ZnCd2S2Se (Imm2, no. 44), -2.4% uniaxial strain parallel to [010] by HSE06@PBE => computed bandgap energy 2.06 eV
Na2H8AsPO10 (Pm), at 6 GPa by HSE06@PBE => computed bandgap energy 6.72 eV
WSnNa2O6 (R-3, no. 148), (0001) in-plane biaxial strain of +0.75% by HSE06@PBE => computed bandgap energy 4.64 eV
Bi2TiZn (P3m1, no. 156), (0001) in-plane biaxial strain of +2.4% by PBE => computed bandgap energy 0.37 eV
IrO2 (P4_2/mnm, no. 136), -3% uniaxial strain parallel to [110] by r2SCAN => computed bandgap energy 0.00 eV [experiment: unstrained IrO2 (rutile, P42/mnm): band gap = 0 eV (metallic, no gap)]
BC8 Sn, +2% uniaxial strain parallel to [001] by LDA => computed bandgap energy 0.00 eV [experiment: unstrained Sn (α, Fd-3m): band gap = 0.0 eV (0 K)]
Ge2Bi2SeTe4 (Cm, no. 8) by HSE06@PBE (remark: doubtful: the k-points may have missed a band edge, or a crossing of bands) => computed bandgap energy 0.61 eV
Ag5MnV (Cm, no. 8), applied [010]–[001] shear of +3.38% by PBE (remark: not the ground state) => computed bandgap energy 0.00 eV
Ga3In4N7 (R3m, no. 160) by PBE+D3 (remark: doubtful: so small a gap may close between the k-points) => computed bandgap energy 0.02 eV
CdZnS2 (P-4m2), +1% biaxial strain in the (110) plane by HSE06@PBE => computed bandgap energy 2.27 eV
NbLiO3 (C2/c, no. 15) by PBE0@PBE => computed bandgap energy 6.34 eV [experiment: NbLiO3 (R3c): band gap = 3.88 eV (UV absorption edge)]
BaSrZr2O6 (P4/mmm), +3.6% biaxial strain in the (001) plane, other dimensions held by PBE0@PBE => computed bandgap energy 5.56 eV